HSE06 + spin-orbit coupling run on thallium(I) hexafluoroarsenate (R-3), electrons as charge carriers finished: Seebeck coefficient at 900 K (doping 1e+18 per cm³) = -716 μV/K, Seebeck coefficient at 900 K (doping 1e+19 per cm³) = -518 μV/K, Seebeck coefficient at 900 K (doping 1e+20 per cm³) = -322 μV/K, Seebeck coefficient at 900 K (doping 1e+21 per cm³) = -143 μV/K
DFT-r2SCAN run on distrontium stannate (P4₂/ncm) finished: highest mode slope = 11.1 cm-1/GPa, highest mode Gruneisen parameter = 1.78, least Gruneisen parameter of modes from 50 cm-1 = -0.8, bulk modulus = 122 GPa [measured: Sr2SnO4 (I4/mmm): bulk modulus 122 GPa (powder, synchrotron XRD in a diamond anvil cell)]